How well do first-principles methods describe Mg3P2 (Pn-3m)?

Lattice constant a: calculated: r²SCAN 5.982 Å; GGA-PBE 6.02 Å; GGA-PBEsol 5.982 Å | lab: 5.92 Å (diffraction)
Volume: calculated: rSCAN 21.47 Å³/atom; GGA-PBEsol 21.41 Å³/atom; PET-OMat-S (machine-learned potential) 21.8 Å³/atom; LDA 21.43 Å³/atom; PW91 21.78 Å³/atom; PET-OMAD-S+D3(BJ) (machine-learned potential) 20.56 Å³/atom; r2SCAN+D3(BJ) 21.13 Å³/atom; r²SCAN 21.4 Å³/atom; MACE-MPA-0+D3(BJ) (machine-learned potential) 20.75 Å³/atom; PET-MAD-S 1.6 (machine-learned potential) 21.5 Å³/atom; GGA-PBE 21.82 Å³/atom; PBE+rVV10L 21.65 Å³/atom; PBE+D3 21.07 Å³/atom; r2SCANh 21.43 Å³/atom | lab: 20.75 Å³/atom (diffraction)